Simulation summary

According to DFT (PBEsol), B2 CoGa (Pm3̄m) (under +6.75% shear between [001] and [110]) has a density of states within about 0.2 eV of the Fermi energy of 0.698 states/eV per atom, an average Fermi velocity of 2.651 10⁵ m/s, a strain energy of 20.60 meV per atom and a shearing stress (τ) of 8.486 GPa. At the hybrid DFT (HSE06) level, Mg4IrRhGe2 (P-6m2) shows a density of states within about 0.2 eV of the Fermi energy of 0.239 states/eV per atom. At the r2SCAN+rVV10 level, Ag₂Ni₃In (R3̄m) (at the lattice parameters of Mg₂Ni₃In) shows a density of states within about 0.2 eV of the Fermi energy of 0.732 states/eV per atom. As measured, unstrained CrB2 (hexagonal C32 (AlB2-type), P6/mmm) has an ordered moment of 0.5 μB (single crystal, for Cr, neutron scattering). At the SOGGA level, AlB2-type CrB₂ ((112̄0) plane strained biaxially by +0.75%) shows a density of states within about 0.2 eV of the Fermi energy of 0.866 states/eV per atom, an average Fermi velocity of 2.727 10⁵ m/s, a spin polarisation near the Fermi level of 54.67 %, a maximum atom-resolved spin moment of 0.501 Bohr magnetons, a strain energy of 1.297 meV per atom and an avg. in-plane stress (+ = tension) of 3.838 GPa. According to LDA (VWN), ScAgCuMg (F4̄3m) has a density of states within about 0.2 eV of the Fermi energy of 0.697 states/eV per atom and an average Fermi velocity of 5.002 10⁵ m/s. According to DFT (r2SCAN), GaGeBi (R3̄m) has a density of states within about 0.2 eV of the Fermi energy of 0.135 states/eV per atom. At the r2SCAN+D4 level, CaAl₂Cu₄ (I4/mmm) shows a density of states within about 0.2 eV of the Fermi energy of 0.309 states/eV per atom. At the hybrid DFT (HSE06) level, HfMoNiSi₂ (I4̄m2) shows a density of states within about 0.2 eV of the Fermi energy of 0.404 states/eV per atom. According to BLYP, Ti₂Zn₃Ga (Pmm2) (at the lattice parameters of Zr₂Zn₃Ga) has a density of states within about 0.2 eV of the Fermi energy of 0.818 states/eV per atom. At the DFT (PBEsol) level, Cu₂CdGeSeSTe₂ (Cm) shows a density of states within about 0.2 eV of the Fermi energy of 0.060 states/eV per atom. At the OFR2 level, Ti2AgNiAl2 (P-6m2) shows a density of states within about 0.2 eV of the Fermi energy of 0.931 states/eV per atom. According to revTPSS, ordered Sr₀.₅Ca₁.₅Zn (P4/mmm) has a density of states within about 0.2 eV of the Fermi energy of 0.834 states/eV per atom. At the PBEsol+SOC level, Y₄ScAl₅ (P4/mmm) shows a density of states within about 0.2 eV of the Fermi energy of 0.410 states/eV per atom. In the lab, unstrained FeC2N2S2 (C2/m) shows an ordered moment of 4.95 μB (for Fe, 10 K, neutron powder diffraction). At the DFT-LDA level, FeC₂N₂S₂ (C2/m) (+1.5% strain applied along the [100] axis) (remark: not the ground state) shows a density of states within about 0.2 eV of the Fermi energy of 0.641 states/eV per atom, a spin polarisation near the Fermi level of -82.12 % and a maximum atom-resolved spin moment of 3.355 Bohr magnetons. In experiments on unstrained NbCo2Al (Fm-3m), the ordered moment is 0.67 μB (for Co). According to hybrid DFT (HSE06), Heusler NbCo₂Al (Fm3̄m) ((001) plane strained biaxially by +1.6%) has a density of states within about 0.2 eV of the Fermi energy of 0.285 states/eV per atom, a spin polarisation near the Fermi level of -19.07 %, a maximum atom-resolved spin moment of 1.494 Bohr magnetons, a strain energy of 5.927 meV per atom and an avg. in-plane stress (+ = tension) of 4.259 GPa. At the hybrid DFT (HSE06) level, RuPd (P3̄m1) shows a density of states within about 0.2 eV of the Fermi energy of 0.792 states/eV per atom and an average Fermi velocity of 5.042 10⁵ m/s.